{"formula": "Cd₅Te₄S", "sg": "R3m, no. 160", "xc": "derived from AMSET without the carriers' screening of phonons (r2SCAN's bands fitted to HSE06's, with spin-orbit coupling), and from the phonons' Boltzmann equation (r2SCAN+rVV10)", "maximum p-type thermoelectric figure of merit at 600 K (κL scaled from 300 K)": 0.152}
{"formula": "Mg₃FeO₄", "sg": "C2/m, no. 12", "case": "temperature: 300", "xc": "Boltzmann equation in r2SCAN+U", "remark": "without scattering by spins", "average lattice thermal conductivity at 300 K (r2SCAN+U) [W/m·K]": 19.82, "lowest directional κL at 300 K (r2SCAN+U, phonon BTE) [W/m·K]": 16.63, "lattice thermal conductivity anisotropy κ_max/κ_min at 300 K (r2SCAN+U, BTE)": 1.45}
{"formula": "K₂CdGeS₄", "sg": "I4̄2m, no. 121", "xc": "hybrid DFT (HSE06)", "theoretical Eg^dir [eV]": 3.84}
{"formula": "CaAl₂O₄", "sg": "P6₃, no. 173", "xc": "hybrid DFT (HSE06)", "theoretical bandgap energy [eV]": 6.0}
{"formula": "tetradymite-type Hf₂PTe₂", "xc": "r2SCAN, with independent particles", "film extinction coefficient at 365 nm": 2.10, "Re(ñ) of the film at 365 nm": 3.37}
{"formula": "SrCa4O5", "sg": "I4/m", "xc": "DFT (r2SCAN)", "net magnetic moment μ [μB/atom]": 0.0}
{"formula": "Y₄BSe₃", "sg": "R3̄m, no. 166", "xc": "r2SCAN, from the optical spectrum", "plasma frequency of the Drude term [eV]": 3.32}
{"formula": "Mg2TaN3", "sg": "Cmc21", "xc": "AMSET without the carriers' screening of phonons (r2SCAN's bands fitted to HSE06's, with spin-orbit coupling)", "ratio of POP to total scattering rate for holes in the pristine crystal at T = 900 K [%]": 71, "p-type power factor anisotropy at 900 K (AMSET, best-axis peak over worst-axis value at the same doping)": 3.4, "p-type PF_max (AMSET, best axis, 900 K) [μW/(cm K²)]": 12.7, "electrical conductivity σ computed with AMSET for 10¹⁹ cm⁻³ hole doping at 900 K [S/cm]": 2, "μh (p = 10¹⁹ cm⁻³, 900 K, AMSET) [cm2/V·s]": 1}
{"formula": "Hf₃O₃N₂", "sg": "Cmcm, no. 63", "xc": "DFT (r2SCAN)", "lattice thermal conductivity along the most conductive direction at 300 K (BTE, r2SCAN) [W/m·K]": 17.62}
{"formula": "Sc₆Al₂N", "sg": "Fm3̄m, no. 225", "case": "(311) face", "xc": "DFT (r2SCAN)", "surface energy γ [J m-2]": 1.6}
{"formula": "Na₃Nb₄O₁₂", "sg": "P1, no. 1", "xc": "HSE06, on the structure from r2SCAN, of the electrons alone, at long wavelengths", "birefringence": 0.265, "refr. index": 2.188}
{"formula": "MgPdTe", "sg": "F4̄3m, no. 216", "xc": "r2SCAN+rVV10", "E_f [eV per atom]": -0.7}
{"formula": "Ti₄CO", "sg": "I4₁md, no. 109", "xc": "isotropic Eliashberg theory in r2SCAN", "isotropic Migdal–Eliashberg critical temperature [K]": 0.0}
{"formula": "TiMn₂", "sg": "P6₃/mmc, no. 194", "xc": "DFT (r2SCAN)", "shear modulus μ [GPa]": 93, "Young's modulus [GPa]": 206, "lab value": "Young's modulus 217 GPa (micro-indentation at room temperature)"}
{"formula": "SrPd₄Al₈", "sg": "I4/mmm, no. 139", "xc": "revTPSS", "volume per atom [A^3/atom]": 16}
{"formula": "beta-SrCN₂", "xc": "G0W0 from r2SCAN (with r2SCAN's spin-orbit coupling added)", "smallest direct bandgap in single-shot GW (G₀W₀) with spin–orbit effects [eV]": 6.47, "lowest direct bandgap relative to the fundamental bandgap (one-shot GW with spin-orbit interaction) [eV]": 0.98}
{"formula": "AlCl₃", "sg": "C2/m, no. 12", "case": "(001) face", "xc": "r2SCAN+rVV10", "surface energy γ [J m-2]": 0.1}
{"formula": "FeAs₂O₆", "sg": "P3̄1m, no. 162", "case": "temperature: 300", "xc": "Boltzmann equation in PET-OMat, on a structure that the potential relaxed and DFT didn't", "remark": "without scattering by spins", "MLIP-based phonon thermal conductivity in the b direction at 300 K from Boltzmann transport theory [W/m·K]": 16.25, "κph ∥ c (300 K, BTE, ML potential) [W/m·K]": 7.44}
{"formula": "Sr₉Pb₃N₂", "sg": "P3̄m1, no. 164", "xc": "DFT (r2SCAN)", "largest atom-resolved magnetic moment [Bohr magnetons]": 0.02, "μ0M [T]": 0.02, "abs(P(EF)) [%]": 20}
{"formula": "CaBi3O7", "sg": "Pnma", "xc": "DFT (r2SCAN)", "volume per atom [A^3/atom]": 15}
{"formula": "In₂SbP", "sg": "I4̄2d, no. 122", "xc": "HSE06+D3", "E_f [eV per atom]": -0.2}
{"formula": "Sr9Bi3N2", "sg": "P-3m1", "xc": "r2SCAN+rVV10", "E_f [eV per atom]": -1.0}
{"formula": "GdPd₂Al₃", "sg": "P6/mmm, no. 191", "xc": "DFT (r2SCAN)", "volumetric mass density [g/cm^3]": 7.08, "E_compound − E_competing phases [meV per atom]": -37, "crystal binding energy relative to isolated atoms [eV per atom]": 4.71, "density of states at the Fermi level [per eV per atom]": 0.39}
{"formula": "CClF3", "sg": "Cmc21", "case": "(350) surface", "xc": "r2SCAN+rVV10", "surface energy γ [J m-2]": 0.1}